{"compound": "Ta-Ru-Pt compound Ta₂RuPt", "space_group": "Cmmm", "system": "-1.6% uniaxial deformation along [001]", "method": "MACE-MPA-0 (machine-learned potential)", "remark": "doubtful", "atomic volume [A^3/atom]": 16.2}
{"compound": "Ba-Au-Cu compound BaAuCu₂", "space_group": "R3̄m", "method": "PET-OMat-S (machine-learned potential)", "atomic volume [A^3/atom]": 23.7}
{"compound": "potassium sodium cerium chloride KNaCeCl₆", "space_group": "Cm", "method": "PBEsol", "atomic volume [A^3/atom]": 29.8}
{"compound": "thallium iron selenide TlFeSe₂", "space_group": "C2/m", "system": "-1% uniaxial deformation along [010]", "observed": "unstrained TlFeSe2 (C2/m): volume = 25.75 Å³/atom (diffraction)", "method": "MACE-MPA-0 (machine-learned potential)", "remark": "not the ground state", "atomic volume [A^3/atom]": 25.4}
{"compound": "Co-Pt-Fe compound CoPt₆Fe₅", "space_group": "Cmmm", "method": "SevenNet-0 (machine-learned potential)", "atomic volume [A^3/atom]": 13.8}
{"compound": "Pd-Cu-In compound PdCuIn", "space_group": "P6̄m2", "method": "r2SCAN", "atomic volume [A^3/atom]": 15.9}
{"compound": "LiB₃S₅", "space_group": "P1", "method": "HSE06", "atomic volume [A^3/atom]": 18.4}
{"compound": "TiPd2Ag4", "space_group": "C2/m", "method": "BEEF-vdW", "atomic volume [A^3/atom]": 17.3}
{"compound": "lanthanum antimonide LaSb₂", "space_group": "P4/nmm", "method": "MACE-MPA-0 (machine-learned potential)", "atomic volume [A^3/atom]": 31.0}
{"compound": "Mn-Fe-Co-Ni compound MnFeCoNi", "space_group": "I4̄m2", "system": "pressure: 3 GPa", "method": "MACE-MPA-0 (machine-learned potential)", "atomic volume [A^3/atom]": 11.2}
{"compound": "Cu4Hg2SiGeS4Se4", "space_group": "P1", "system": "-1.6% biaxial strain in the (010) plane", "method": "PET-MAD-S 1.6 (machine-learned potential)", "atomic volume [A^3/atom]": 20.7}
{"compound": "copper telluride Cu₂Te", "space_group": "P2₁/c", "method": "rVV10", "atomic volume [A^3/atom]": 18.8}